When tetragonal CoO in P42/mmc, No. 131 is calculated with hybrid DFT (HSE06), the calculated band gap is 0.00 eV.
When trigonal Ge3N4 in P31c, No. 159 (biaxial ε∥ = -1.6%, (0001) plane) is calculated with DFT (PBEsol), the volume is 12.2 Å³ per atom.
When tetragonal In4AlAs5 in I-4m2, No. 119 (-0.8% strain applied along the [100] axis) is calculated with DFT (PBEsol), the energy relative to the unstrained cell is 0.444 meV/atom and the uniaxial stress, positive in tension is -0.608 GPa.
When MgTe in P63/mmc is calculated with DFT (r2SCAN), the calculated band gap is 1.21 eV. When MgTe (phase not stated) is measured, the band gap is 3.5 eV (approximate).
When trigonal Sn4Ge9Si3 in P3m1, No. 156 (+1.5% strain applied along the [0001] axis) is calculated with DFT (PBEsol), the calculated band gap is 0.00 eV.
We ran PBE+D3(BJ) on orthorhombic AlB3N4 in Imm2, No. 44 (pressure: 2 GPa) and found that its lattice constant a is 2.631 Å, its lattice constant b is 12.58 Å, its lattice constant c is 4.697 Å, its density is 2.466 g/cm³, its mean distance to the nearest neighbour is 1.496 Å and its shortest distance from N to its first shell of neighbours is 1.363 Å.
We ran DFT (PBE) on hexagonal Hf2Cr3Ir in P63/mmc, No. 194 and found that its lattice constant a is 4.952 Å and its lattice constant c is 8.593 Å.
We ran DFT (r2SCAN) on orthorhombic Fe2PtCo in Pmmm, No. 47 and found that its net magnetic moment is 2.00 μB per atom.
When tetragonal Fe2Co3Pt3 in P-4m2, No. 115 (+3% [001]/[100] shear strain) is calculated with DFT (PBEsol), the net magnetic moment is 1.48 μB per atom.
When CdZnGa4O8 in F-43m (at 20 GPa) is calculated with DFT (PBEsol), the static dielectric constant is 9.5.
When willemite-II Si3N4 (+1.2% strain applied along the [111] axis) is calculated with DFT (PBE), the energy relative to the unstrained cell is 2.071 meV/atom and the uniaxial stress, positive in tension is 5.789 GPa.
When cubic MgBa2TeO6 in Fm-3m, No. 225 is calculated with DFT (r2SCAN) (remark: without LO-TO splitting), the highest zone-center phonon frequency is 718 cm⁻¹. In experiments on it, the highest zone-centre phonon is 724 cm⁻¹ (powder, Raman).
We ran PBE+D3(BJ) on rhombohedral Al2O3 in R-3, No. 148 and found that its lowest optical phonon at the zone centre (negative if imaginary) is 271.5 cm⁻¹, its mean electronic relative permittivity is 3.150, its long-wavelength refractive index (mean over directions) is 1.775 and its birefringence (extraordinary less ordinary index) is -0.042. In experiments on Al2O3 (phase not stated), the electronic permittivity is 3.1 and the size of the birefringence is 0.008. In experiments on Al2O3 (sapphire, R-3c), the refractive index is 1.76 (visible).
When rhombohedral Ga4PAs2Sb in R3m, No. 160 is calculated with GFN1-xTB (tight binding), the lowest optical phonon at the zone centre (negative if imaginary) is 26.24 cm⁻¹.
We ran r2SCAN+D3(BJ)-ATM on monoclinic InSbTe3 in C2/m, No. 12 (in the BiSbTe3 lattice) and found that its density of states within about 0.2 eV of the Fermi level is 0.474 states/eV per atom.
When tetragonal HfTiO4 in I-4m2, No. 119 (-2.4% (001) biaxial strain, out-of-plane dimension fixed) is calculated with DFT (PBEsol), the mean distance to the nearest neighbour is 1.946 Å, the shortest distance from Hf to its first shell of neighbours is 1.976 Å and the longest distance from Hf to its first shell of neighbours is 2.141 Å.